{"formula": "pyrite-type cobalt phosphosulfide", "xc": "HSEsol", "mean atomic volume [Å^3/atom]": 13}
{"formula": "Ca3SiO", "sg": "Imma, No. 74", "xc": "DFT-HSE06", "mean atomic volume [Å^3/atom]": 21, "lab value": "Ca3SiO (Pnma): volume = 20.98 Å³/atom (diffraction)"}
{"formula": "W3Mo3Al2C4", "sg": "P-3m1", "xc": "HISS", "mean atomic volume [Å^3/atom]": 12}
{"formula": "In4P2AsSb", "sg": "P3m1, No. 156", "xc": "vdW-DF2", "softest optical mode frequency at q = 0 (negative if unstable) [cm⁻¹]": 29.96}